Formula  Space group  expt.  Theory  Mean atomic volume [Å³/atom]
Ba3Er2P4S16  Pbcn  volume 24.56 Å³/atom (293 K, diffraction)  LAK  25.8